Calculations on rhombohedral Y4AsP2 in R-3m with the RPA on formation and cohesion (on PBEsol's orbitals) yield a formation energy by the RPA of -1.50 eV per atom and a cohesive energy by the RPA of 5.16 eV per atom.
Calculations on NaTl-type LiCd with the RPA on formation and cohesion (on PBEsol's orbitals) yield a formation energy by the RPA of -0.24 eV per atom and a cohesive energy by the RPA of 1.44 eV per atom.
Calculations on tetragonal MgCuAs in P4/nmm with the RPA on formation and cohesion (on PBEsol's orbitals) (remark: from grey As) yield a formation energy by the RPA of -0.45 eV per atom.
With the RPA on formation and cohesion (on PBEsol's orbitals), we obtain for hexagonal ScHCl2 in P6_3/mmc a formation energy by the RPA of -1.75 eV per atom and a cohesive energy by the RPA of 3.77 eV per atom.
With the RPA on formation and cohesion (on PBEsol's orbitals), we obtain for orthorhombic TiBeSi in Pnma (remark: from hcp Ti) a formation energy by the RPA of -0.54 eV per atom.
With the RPA on formation and cohesion (on PBEsol's orbitals), we obtain for tetragonal Sc2Pt2Sn in P4/mbm (remark: from white Sn) a formation energy by the RPA of -1.13 eV per atom.
Calculations on tetragonal KN3 in I4/mcm with the RPA on formation and cohesion (on PBE's orbitals) yield a formation energy by the RPA of -0.01 eV per atom and a cohesive energy by the RPA of 3.83 eV per atom. Measurements on it find a formation enthalpy of -0.33 kcal/mol.
With the RPA on formation and cohesion (on PBE's orbitals), we obtain for LiPN2 in I-42d a formation energy by the RPA of -0.83 eV per atom and a cohesive energy by the RPA of 4.44 eV per atom.
With the RPA on formation and cohesion (on PBEsol's orbitals), we obtain for orthorhombic CuBe3S4 in Pmm2 a formation energy by the RPA of -0.96 eV per atom and a cohesive energy by the RPA of 3.90 eV per atom.
Calculations on KLi2As in Pmmn with the RPA on formation and cohesion (on PBEsol's orbitals) yield a formation energy by the RPA of -0.69 eV per atom and a cohesive energy by the RPA of 2.34 eV per atom.
With the RPA on formation and cohesion (on PBEsol's orbitals), we obtain for rhombohedral Y2BiAs in R-3m (remark: from grey As) a formation energy by the RPA of -1.39 eV per atom.
Calculations on CaGeO3 in C2/c with the RPA on formation and cohesion (on PBEsol's orbitals) yield a formation energy by the RPA of -2.53 eV per atom and a cohesive energy by the RPA of 5.01 eV per atom. As measured, CaGeO3 (triclinic, P-1) has a formation enthalpy of -1285.3 kJ/mol (298 K).
With the RPA on formation and cohesion (on PBEsol's orbitals), we obtain for tetragonal BaRh6As4 in I4/mmm (remark: from grey As) a formation energy by the RPA of -0.63 eV per atom.
Calculations on tetragonal LaRhPtGeSi in P4/nmm with the RPA on formation and cohesion (on PBEsol's orbitals) yield a formation energy by the RPA of -1.03 eV per atom.
With the RPA on formation and cohesion (on PBEsol's orbitals), we obtain for Heusler MgNi2Sb a formation energy by the RPA of -0.27 eV per atom.
With the RPA on formation and cohesion (on PBE's orbitals), we obtain for cubic RhIrAl2 in Fm-3m a formation energy by the RPA of -1.04 eV per atom and a cohesive energy by the RPA of 5.79 eV per atom.
Calculations on MgIn3 in Pm-3m with the RPA on formation and cohesion (on PBEsol's orbitals) (remark: from fcc In) yield a formation energy by the RPA of -0.05 eV per atom.
Calculations on orthorhombic RbY2SbS5 in Cmc2_1 with the RPA on formation and cohesion (on PBEsol's orbitals) yield a formation energy by the RPA of -1.67 eV per atom and a cohesive energy by the RPA of 4.44 eV per atom.
Calculations on half-Heusler VCoSn in F-43m with the RPA on formation and cohesion (on PBE's orbitals) yield a formation energy by the RPA of -0.22 eV per atom and a cohesive energy by the RPA of 4.34 eV per atom.
With the RPA on formation and cohesion (on PBEsol's orbitals), we obtain for chalcopyrite CuAlS2 in I-42d a formation energy by the RPA of -1.00 eV per atom and a cohesive energy by the RPA of 3.95 eV per atom.
Calculations on orthorhombic SrSnO3 in Pnma with the RPA on formation and cohesion (on PBEsol's orbitals) (remark: from white Sn) yield a formation energy by the RPA of -2.48 eV per atom.
Calculations on tetragonal ScMgPt2 in P4/mmm with the RPA on formation and cohesion (on PBEsol's orbitals) yield a formation energy by the RPA of -1.09 eV per atom.
With the RPA on formation and cohesion (on PBEsol's orbitals), we obtain for Li9Ge2 in P-1 a formation energy by the RPA of -0.28 eV per atom and a cohesive energy by the RPA of 2.15 eV per atom.
Calculations on rhombohedral AgCu3S5 in R3m with the RPA on formation and cohesion (on PBEsol's orbitals) yield a formation energy by the RPA of -0.12 eV per atom and a cohesive energy by the RPA of 2.99 eV per atom.
Calculations on hexagonal Li13Cu2N5 in P6/mmm with the RPA on formation and cohesion (on PBEsol's orbitals) yield a formation energy by the RPA of -0.39 eV per atom and a cohesive energy by the RPA of 2.87 eV per atom.
Calculations on hexagonal MoTe2 with the RPA on formation and cohesion (on PBEsol's orbitals) yield a formation energy by the RPA of -0.35 eV per atom and a cohesive energy by the RPA of 3.92 eV per atom. In the lab, it shows a cohesive energy of 4.05 eV per atom (heats of formation). In the lab, MoTe2 (P21/m) shows a formation enthalpy of -84 kJ/mol (powder, 298.15 K, quoted from O'Hare and Hope).
With the RPA on formation and cohesion (on PBEsol's orbitals), we obtain for β-SeO2 a formation energy by the RPA of -0.72 eV per atom and a cohesive energy by the RPA of 3.08 eV per atom. Measurements on SeO2 (tetragonal, P42/mbc) find a formation enthalpy of -225.4 kJ/mol (298.15 K).
Calculations on orthorhombic-I ZrO2 in Pbca with the RPA on formation and cohesion (on PBEsol's orbitals) (remark: from hcp Zr) yield a formation energy by the RPA of -3.63 eV per atom. In experiments on ZrO2 (monoclinic, P21/c), the formation enthalpy is -3.731 eV/atom.
Calculations on ScIrSi in Pnma with the RPA on formation and cohesion (on PBEsol's orbitals) yield a formation energy by the RPA of -1.15 eV per atom.
With the RPA on formation and cohesion (on PBEsol's orbitals), we obtain for tetragonal BaCd2Ge2 in I4/mmm a formation energy by the RPA of -0.39 eV per atom and a cohesive energy by the RPA of 2.58 eV per atom.
Calculations on tetragonal Ba2Sb in I4/mmm with the RPA on formation and cohesion (on PBEsol's orbitals) yield a formation energy by the RPA of -1.02 eV per atom and a cohesive energy by the RPA of 3.09 eV per atom.
With the RPA on formation and cohesion (on PBEsol's orbitals), we obtain for trigonal LaGaGe in P3m1 a formation energy by the RPA of -0.81 eV per atom.